Simulation summary

With WC, we obtain for PtNi in R-3m, no. 166 a density of states within about 0.2 eV of the Fermi level of 1.514 states/eV per atom, a mean Fermi velocity of 3.255 10⁵ m/s, a spin polarisation near the Fermi level of -64.20 % and a largest spin moment on one atom of 0.776 μB. In experiments on Ni0.5Pt0.5 (alloy, Fm-3m), the ordered moment is 0.28 μB (for Ni, magnetic diffuse neutron scattering). With PET-MAD-S 1.6 (machine-learned potential), we obtain for InTlF$_6$ in R-3, no. 148 a formation energy of -2.41 eV/atom. Calculations on Sr$_2$Cu$_2$HfSe$_5$ in C2/m, no. 12 with r2SCAN yield a lattice constant a of 13.55 Å, a lattice constant b of 4.031 Å, a lattice constant c of 9.567 Å, a density of 6.206 g/cm³, a mean distance to the nearest neighbour of 2.569 Å and a β of the conventional cell of 116.2 °. Calculations on Mo2Pt2Se5Te3 in P3m1 with r2SCAN+rVV10 yield a lowest optical phonon at the zone centre (negative if imaginary) of 14.09 cm⁻¹. Calculations on LaCu$_2$As$_2$ in P-3m1, no. 164 with PBEsol yield a density of states within about 0.2 eV of the Fermi level of 0.562 states/eV per atom. With PBEsol, we obtain for Sn$_3$CuPd$_2$ in R-3c, no. 167 a formation energy of -0.39 eV/atom. With r2SCAN+D3(BJ), we obtain for C2H6Cd in P21/c (at 2 GPa) a lowest optical phonon at the zone centre (negative if imaginary) of 35.36 cm⁻¹. With PBEsol+DMFT, we obtain for La$_2$NiPdZn in Imm2, no. 44 a largest lasting moment of a d shell in the paramagnet of 0.071 μB, a largest instantaneous moment of a d shell of 1.002 μB and a mass enhancement of the quasiparticles of 1.090. With MACE-MPA-0 (machine-learned potential), we obtain for Ba3Ni2O6 in I4/mmm (-2.4% biaxial strain in the (100) plane) an energy relative to the unstrained cell of 8.343 meV/atom and a mean in-plane stress, positive in tension of -3.601 GPa. Calculations on Pd$_5$Ag in C2/m, no. 12 (-2% biaxial strain in the (001) plane) with r2SCAN-L yield a density of states within about 0.2 eV of the Fermi level of 1.620 states/eV per atom. Calculations on KCd$_2$Zn$_2$As$_3$ in R-3m, no. 166 with MACE-MPA-0 (machine-learned potential) yield a volume of 25.5 Å³/atom. Calculations on Nb2GaC MAX phase in P63/mmc (-0.5% uniaxial strain along [0001]) with r2SCAN+SOC yield a calculated band gap of 0.00 eV. With LDA, we obtain for Sc$_2$GaF$_9$ in P-3m1, no. 164 (-3.6% uniaxial strain along [0001], other dimensions held) (remark: doubtful: differences from other cells or methods may come from unequal k-meshes, smearings or other settings) an electron effective mass of 3.74 m_e. With r2SCAN+SOC, we obtain for YAuZn in Pnma, no. 62 a density of states within about 0.4 eV of the Fermi level of 0.580 states/eV per atom. Calculations on Zr$_2$Co$_2$Sn in P4/mbm, no. 127 (+3% uniaxial strain along [001]) with r2SCAN yield a density of states within about 0.2 eV of the Fermi level of 0.842 states/eV per atom, an energy relative to the unstrained cell of 5.318 meV/atom and a uniaxial stress, positive in tension of 3.247 GPa. Calculations on Zr$_3$MoSe$_6$ in R-3, no. 148 with HSE06 yield a magnetic moment of 0.18 μB/atom. With PBEsol+SOC, we obtain for PtTe5 in Cmmm a density of states within about 0.2 eV of the Fermi level of 0.358 states/eV per atom. With r2SCAN, we obtain for Ti$_5$W in Amm2, no. 38 a calculated band gap of 0.00 eV. With PBEsol, we obtain for VMnPd$_6$ in P4/mmm, no. 123 (at 10 GPa) a lattice constant a of 3.785 Å, a lattice constant c of 7.573 Å, a density of 11.39 g/cm³, a mean distance to the nearest neighbour of 2.654 Å and a mean distance from the V site to its 12 nearest neighbours of 2.657 Å. Calculations on Sc$_2$VAsO$_8$ in Amm2, no. 38 (+1.5% biaxial strain in the (001) plane) with GW (G0W0 from PBEsol) yield an onset of strong absorption (10 per μm) of 6.080 eV, a reflectance at 589 nm of 9.472 %, a refractive index at 589 nm of 1.889, an extinction coefficient at 589 nm of 0.000, a refractive index at 193 nm of 2.645 and an extinction coefficient at 193 nm of 0.514. With rSCAN, we obtain for fcc ruthenium metal a volume of 13.6 Å³/atom. Experiment gives Ru (P63/mmc) a volume of 13.55 Å³/atom (diffraction). Calculations on BaMnCO$_3$F$_2$ in P6$_3$/m, no. 176 (no spin) with r2SCAN yield an energy relative to the ferromagnetic start of 4023 meV per Mn atom. Calculations on MoV$_2$C in Cmcm, no. 63 with rev-vdW-DF2 yield a volume of 11.2 Å³/atom. With PBEsol, we obtain for BaCu$_2$S$_2$ in I4/mmm, no. 139 (+5.4% shear strain between [001] and [100]) an energy relative to the unstrained cell of 5.259 meV/atom and a shear stress of 1.718 GPa. Calculations on Fe$_7$Co in I4/mmm, no. 139 with N12 yield a magnetic moment of 2.24 μB/atom. Calculations on Ti5RuFe4 in P4/mmm (+0.8% uniaxial strain along [110]) with r2SCAN yield a density of states within about 0.2 eV of the Fermi level of 0.202 states/eV per atom, an energy relative to the unstrained cell of 0.564 meV/atom and a uniaxial stress, positive in tension of 2.169 GPa. Calculations on Ag3TlTiS4 in P-43m with r2SCAN yield an elastic constant C44 of 1.40 GPa, a Poisson's ratio (Hill average) of 0.441, a longitudinal speed of sound in a polycrystal of 2.972 km/s, a transverse speed of sound in a polycrystal of 0.968 km/s and an elastic Debye temperature of 110.9 K. Calculations on ZnN$_6$ in C2, no. 5 (at 6 GPa) with LDA yield a calculated smallest direct gap of 2.687 eV. Calculations on Ti$_2$W$_3$O$_{12}$ in Pbcn, no. 60 with r2SCAN yield a formation energy of -2.56 eV/atom. With r2SCAN, we obtain for V$_5$Se$_4$ in I4/m, no. 87 (+0.75% biaxial strain in the (001) plane) a strain normal to the (001) plane of -0.540 %. Calculations on Hg$_2$InBi$_5$ in Cm, no. 8 with HSE06 yield a density of states within about 0.2 eV of the Fermi level of 0.405 states/eV per atom. Calculations on CsMg$_3$CdP$_3$ in Pmm2, no. 25 with r2SCAN yield a bulk modulus of 33 GPa.